Task: estimate the DFT (r2SCAN) result for F5In3O2 in Pnma.
Answer: G-modulus 53.9 GPa, Young's modulus 141 GPa, Poisson ratio 0.31, density 6.70 g cm⁻³, bulk modulus B 121 GPa and universal anisotropy index (5G_V/G_R + K_V/K_R − 6) 0.41

Task: estimate the DFT (r2SCAN) result for InPd6Pt in C2/m.
Answer: G-modulus 51.3 GPa, Young's modulus 141 GPa, Poisson ratio 0.37, density 12.7 g cm⁻³, bulk modulus B 183 GPa and universal anisotropy index (5G_V/G_R + K_V/K_R − 6) 1.6

Task: estimate the DFT (r2SCAN) result for MoPtTa2 in P4/mmm.
Answer: G-modulus 84.1 GPa, Young's modulus 227 GPa, Poisson ratio 0.35, density 16.3 g cm⁻³, bulk modulus B 253 GPa and universal anisotropy index (5G_V/G_R + K_V/K_R − 6) 0.31

Task: estimate the r2SCAN+U result for BaC4Ni3O12 in R32.
Answer: G-modulus 39.5 GPa, Young's modulus 107 GPa, Poisson ratio 0.35, density 4.29 g cm⁻³, bulk modulus B 109 GPa and universal anisotropy index (5G_V/G_R + K_V/K_R − 6) 1.1

Task: estimate the DFT (r2SCAN) result for Sc3Te2 in Pnma.
Answer: G-modulus 45.2 GPa, Young's modulus 113 GPa, Poisson ratio 0.25, density 5.43 g cm⁻³, bulk modulus B 74.7 GPa and universal anisotropy index (5G_V/G_R + K_V/K_R − 6) 0.18

Q: What does r2SCAN+U give for AgMn3O8 in C2/m?
A: The G-modulus is 31.2 GPa, the Young's modulus is 80.9 GPa, the Poisson ratio is 0.30, the density is 4.44 g cm⁻³, the bulk modulus B is 56.1 GPa and the universal anisotropy index (5G_V/G_R + K_V/K_R − 6) is 2.3.

Task: estimate the r2SCAN+rVV10 result for PtGeTe4 in C2/m.
Answer: G-modulus 23.0 GPa, Young's modulus 60.5 GPa, Poisson ratio 0.32, density 8.26 g cm⁻³, bulk modulus B 50.5 GPa and universal anisotropy index (5G_V/G_R + K_V/K_R − 6) 2.4

Task: estimate the r2SCAN+U result for PbUCl6 in P-31c.
Answer: G-modulus 7.7 GPa, Young's modulus 20.0 GPa, Poisson ratio 0.29, density 4.32 g cm⁻³, bulk modulus B 15.4 GPa and universal anisotropy index (5G_V/G_R + K_V/K_R − 6) 1.8

Task: estimate the DFT (r2SCAN) result for Zr4MoPt in F-43m.
Answer: G-modulus 38.5 GPa, Young's modulus 105 GPa, Poisson ratio 0.37, density 8.53 g cm⁻³, bulk modulus B 132 GPa and universal anisotropy index (5G_V/G_R + K_V/K_R − 6) 0.08

Q: What does DFT (r2SCAN) give for As2HfNi2Y in P63/mmc?
A: The G-modulus is 74.9 GPa, the Young's modulus is 190 GPa, the Poisson ratio is 0.27, the density is 8.78 g cm⁻³, the bulk modulus B is 134 GPa and the universal anisotropy index (5G_V/G_R + K_V/K_R − 6) is 0.16.

Task: estimate the DFT (r2SCAN) result for C2SbSc4Sn in P-6m2.
Answer: G-modulus 65.2 GPa, Young's modulus 162 GPa, Poisson ratio 0.24, density 5.09 g cm⁻³, bulk modulus B 103 GPa and universal anisotropy index (5G_V/G_R + K_V/K_R − 6) 0.03

Task: estimate the DFT (r2SCAN) result for Ta8Ni in I4/mmm.
Answer: G-modulus 72.4 GPa, Young's modulus 194 GPa, Poisson ratio 0.34, density 16.1 g cm⁻³, bulk modulus B 204 GPa and universal anisotropy index (5G_V/G_R + K_V/K_R − 6) 0.03

Task: estimate the DFT (r2SCAN) result for Y6P3SeS2 in C2/m.
Answer: G-modulus 60.3 GPa, Young's modulus 148 GPa, Poisson ratio 0.23, density 4.72 g cm⁻³, bulk modulus B 90.0 GPa and universal anisotropy index (5G_V/G_R + K_V/K_R − 6) 0.64

Q: What does r2SCAN+U+rVV10 give for Cl8GeMn3 in R-3m?
A: The G-modulus is 12.1 GPa, the Young's modulus is 31.0 GPa, the Poisson ratio is 0.28, the density is 3.06 g cm⁻³, the bulk modulus B is 20.4 GPa and the universal anisotropy index (5G_V/G_R + K_V/K_R − 6) is 2.2.

Task: estimate the DFT (r2SCAN) result for Al5CuPtSr in Imm2.
Answer: G-modulus 58.6 GPa, Young's modulus 144 GPa, Poisson ratio 0.23, density 5.43 g cm⁻³, bulk modulus B 87.0 GPa and universal anisotropy index (5G_V/G_R + K_V/K_R − 6) 0.08

Q: What does DFT (r2SCAN) give for Al3MnRu2Ti3 in P-62m?
A: The G-modulus is 64.7 GPa, the Young's modulus is 172 GPa, the Poisson ratio is 0.33, the density is 6.11 g cm⁻³, the bulk modulus B is 170 GPa and the universal anisotropy index (5G_V/G_R + K_V/K_R − 6) is 0.12.

Q: What does DFT (r2SCAN) give for La4MgSn12 in Im-3m?
A: The G-modulus is 20.8 GPa, the Young's modulus is 55.7 GPa, the Poisson ratio is 0.34, the density is 7.11 g cm⁻³, the bulk modulus B is 57.7 GPa and the universal anisotropy index (5G_V/G_R + K_V/K_R − 6) is 0.18.

Q: What does DFT (r2SCAN) give for FeGeMnRh in Pmn21?
A: The G-modulus is 62.1 GPa, the Young's modulus is 164 GPa, the Poisson ratio is 0.32, the density is 9.05 g cm⁻³, the bulk modulus B is 149 GPa and the universal anisotropy index (5G_V/G_R + K_V/K_R − 6) is 2.0.

Q: What does DFT (r2SCAN) give for LaPd3Zn2 in P6/mmm?
A: The G-modulus is 51.3 GPa, the Young's modulus is 135 GPa, the Poisson ratio is 0.31, the density is 9.07 g cm⁻³, the bulk modulus B is 121 GPa and the universal anisotropy index (5G_V/G_R + K_V/K_R − 6) is 0.09.

Task: estimate the DFT (r2SCAN) result for Cu4Ge2Y in Cmmm.
Answer: G-modulus 53.5 GPa, Young's modulus 139 GPa, Poisson ratio 0.30, density 7.59 g cm⁻³, bulk modulus B 117 GPa and universal anisotropy index (5G_V/G_R + K_V/K_R − 6) 0.72

Task: estimate the DFT (r2SCAN) result for Mn4Rh3Pt in R-3m.
Answer: G-modulus 81.9 GPa, Young's modulus 213 GPa, Poisson ratio 0.30, density 10.5 g cm⁻³, bulk modulus B 176 GPa and universal anisotropy index (5G_V/G_R + K_V/K_R − 6) 0.93

As measured, SeSiTh (tetragonal, P4/nmm) has a density of 7.99 g/cm³ (X-ray density).
Task: estimate the DFT (r2SCAN) result for SeSiTh in I4/mmm.
Answer: G-modulus 59.0 GPa, Young's modulus 147 GPa, Poisson ratio 0.24, density 7.92 g cm⁻³, bulk modulus B 95.2 GPa and universal anisotropy index (5G_V/G_R + K_V/K_R − 6) 0.14

Task: estimate the r2SCAN+rVV10 result for Eu3InO in Pm-3m.
Answer: G-modulus 26.4 GPa, Young's modulus 67.9 GPa, Poisson ratio 0.29, density 7.81 g cm⁻³, bulk modulus B 53.1 GPa and universal anisotropy index (5G_V/G_R + K_V/K_R − 6) 0.22

In the lab, FeSiTi (ordered Fe2P-type superstructure, orthorhombic, Ima2) shows a density of 5.57 g/cm³ (directly measured density).
Q: What does DFT (r2SCAN) give for FeSiTi in P-62m?
A: The G-modulus is 101 GPa, the Young's modulus is 251 GPa, the Poisson ratio is 0.24, the density is 5.53 g cm⁻³, the bulk modulus B is 158 GPa and the universal anisotropy index (5G_V/G_R + K_V/K_R − 6) is 1.2.

Task: estimate the DFT (r2SCAN) result for AgSSe2Y4 in P2/m.
Answer: G-modulus 35.3 GPa, Young's modulus 91.7 GPa, Poisson ratio 0.30, density 5.68 g cm⁻³, bulk modulus B 76.4 GPa and universal anisotropy index (5G_V/G_R + K_V/K_R − 6) 1.8

Task: estimate the DFT (r2SCAN) result for Ag2Au3Pd3 in Immm.
Answer: G-modulus 44.6 GPa, Young's modulus 122 GPa, Poisson ratio 0.37, density 14.3 g cm⁻³, bulk modulus B 151 GPa and universal anisotropy index (5G_V/G_R + K_V/K_R − 6) 1.0

Experiment gives GaNaO6Si2 (C2/c) a bulk modulus of 122 GPa (clinopyroxene, 300 K).
Task: estimate the DFT (r2SCAN) result for GaNaO6Si2 clinopyroxene.
Answer: G-modulus 74.6 GPa, Young's modulus 188 GPa, Poisson ratio 0.26, density 3.89 g cm⁻³, bulk modulus B 127 GPa and universal anisotropy index (5G_V/G_R + K_V/K_R − 6) 0.31

Q: What does DFT (r2SCAN) give for VNi3Zn2 in P4/mmm?
A: The G-modulus is 78.8 GPa, the Young's modulus is 207 GPa, the Poisson ratio is 0.31, the density is 8.55 g cm⁻³, the bulk modulus B is 186 GPa and the universal anisotropy index (5G_V/G_R + K_V/K_R − 6) is 1.3.

Q: What does DFT (r2SCAN) give for Sc6VTe2 in P-62m?
A: The G-modulus is 39.6 GPa, the Young's modulus is 98.4 GPa, the Poisson ratio is 0.24, the density is 4.64 g cm⁻³, the bulk modulus B is 63.2 GPa and the universal anisotropy index (5G_V/G_R + K_V/K_R − 6) is 0.37.

Q: What does DFT (r2SCAN) give for Ca2TiPt4Ga3 in P-4m2?
A: The G-modulus is 38.1 GPa, the Young's modulus is 103 GPa, the Poisson ratio is 0.36, the density is 9.93 g cm⁻³, the bulk modulus B is 119 GPa and the universal anisotropy index (5G_V/G_R + K_V/K_R − 6) is 0.86.

Q: What does r2SCAN+rVV10 give for CaSSb2Sr3 in Immm?
A: The G-modulus is 24.8 GPa, the Young's modulus is 61.5 GPa, the Poisson ratio is 0.24, the density is 3.98 g cm⁻³, the bulk modulus B is 39.6 GPa and the universal anisotropy index (5G_V/G_R + K_V/K_R − 6) is 1.0.

Task: estimate the DFT (r2SCAN) result for Co5Ga2Mn in I4/mmm.
Answer: G-modulus 96.6 GPa, Young's modulus 248 GPa, Poisson ratio 0.28, density 8.74 g cm⁻³, bulk modulus B 190 GPa and universal anisotropy index (5G_V/G_R + K_V/K_R − 6) 0.73